Computed values

With revTPSS, we obtain for TaWMoAs3 [Amm2] (on the lattice of TaWMoP3) a calculated bandgap of 0.0 eV.
With PET-OMAD-S (machine-learned potential), we obtain for TaNbN2 [No. 156] an atomic volume of 11 Å³ per atom.
Calculations on TlBi2 [No. 191] with DFT-PBE yield a length of lattice vector a of 5.697 Å, a unit cell dimension c of 3.482 Å, a density ρ of 10.56 g/cm3 and an average nearest-neighbor distance of 3.353 Å. As measured, it has a = 5.68, c = 3.37 Å (hexagonal AlB2-type, powder XRD).
Calculations on VNbC2 [R-3m] with DFT-PBEsol yield a formation energy from the elements of -0.5 eV/atom.
With PBE+U, we obtain for Pb2CoZnSe4 [No. 123] a mean density of states in a window of roughly ±0.2 eV centred on E_F of 0.170 states/eV per atom and a near-E_F spin polarization of 2.44 %.
With SevenNet-0 (machine-learned potential), we obtain for AlAg [R-3m] (on the lattice of AlCu) a lowest ω_opt(Γ) (< 0 if imaginary) of 179.1 cm^-1.
Calculations on Hf2SSe3 [No. 156] (-0.5% biaxial strain in the (0001) plane) with DFT (LDA) yield a calculated bandgap of 0.0 eV. Measurements on unstrained Hf2SSe3 (alloy, P-3m1) find a band gap of 1.35 eV (300 K, optical absorption edge).
Calculations on MnFe2Ni [No. 156] with DFT-PBE (remark: doubtful) yield a density ρ of 8.732 g/cm3, an average nearest-neighbor distance of 2.430 Å, a length of lattice vector a of 2.482 Å, a unit cell dimension c of 8.032 Å and a ⟨d⟩ from the Ni site to its 12 NNs of 2.492 Å.